TiNbC in P3m1, (11-20) surface, 4.6 Å film / PBE / work function: 3.47 eV
Cu₂O (red copper oxide) in Pn3̄m, (111) facet, 7.3-Å-thick slab / r2SCAN / computed smallest valence-to-conduction band gap at the same k-point: 0.751 eV; vs lab value: bulk Cu2O (cuprite, Pn-3m): band gap = 2.1 eV
WMoS₄ in P6̄m2, Mo-site Sb (Sb_Mo), biaxial ε∥ = +2.25% on (0001), 25% Sb / HSE06 (remark: doubtful: the cells may be in different spin or electronic states, so their differences needn't come from the stated change) / computed largest spacing between adjacent energy levels near the Fermi level: 0.328 eV; vs lab value: undoped WMoS4 (alloy, P63/mmc): band gap = 1.4 eV (photoluminescence at ambient conditions)
RuAl₂(100) slab in I4/mmm, 9.5-Å-thick slab / HSE06 / work function: 4.14 eV